Q: What does r2SCAN give for Ag₂GeSiS₄ [Fmm2]?
A: The theoretical lowest direct band-gap energy E_dir is 1.464 eV.

Q: What does HISS give for Na₂SnGeCl₆ [R3] (at the lattice parameters of Na₂SnGeBr₆) (remark: doubtful: a control may not isolate what it is meant to, or may not be quite as described)?
A: The theoretical lowest direct band-gap energy E_dir is 5.528 eV.

Task: estimate the HSE06 result for Cs2K2ZnP2 [R-3m] (+0.75% biaxial strain in the (11-20) plane).
Answer: theoretical lowest direct band-gap energy E_dir 1.851 eV

Task: estimate the rVV10 result for AlS [P63/mmc].
Answer: theoretical lowest direct band-gap energy E_dir 2.405 eV

Q: What does vdW-DF-cx give for Cu₂GaAlSe₄ [I4̄2m]?
A: The theoretical lowest direct band-gap energy E_dir is 0.202 eV.

Task: estimate the GW (G₀W₀@HSE06) result for Zr2SiGeO8 [I-4m2].
Answer: theoretical lowest direct band-gap energy E_dir 7.642 eV

Q: What does rVV10 give for InGa3Te3S [P3m1] (at 1 GPa)?
A: The theoretical lowest direct band-gap energy E_dir is 0.208 eV.

Task: estimate the HSEsol result for RhBr₃ [C2/m] (4 GPa).
Answer: theoretical lowest direct band-gap energy E_dir 2.361 eV

Q: What does evGW@r2SCAN give for GaAlS₂Se [Cm] (+2.4% [010] uniaxial strain, lateral dimensions fixed)?
A: The theoretical lowest direct band-gap energy E_dir is 3.926 eV.

Task: estimate the r2SCAN result for Mg₂CdZn₂O₅ [R3̄m] (+0.75% uniaxial deformation along [11̄00]).
Answer: theoretical lowest direct band-gap energy E_dir 2.072 eV

Q: What does r2SCAN give for InGa2P3 [P3m1] (-0.8% biaxial strain in the (0001) plane)?
A: The theoretical lowest direct band-gap energy E_dir is 1.447 eV.

Experimentally, unstrained Ta2O5 (Amm2) has a band gap of 4.0 eV (powder, diffuse reflectance).
Task: estimate the DD-RSH-CAM+SOC result for Ta2O5 [Cmmm] (+3.6% biaxial strain in the (100) plane, other dimensions held).
Answer: theoretical lowest direct band-gap energy E_dir 4.932 eV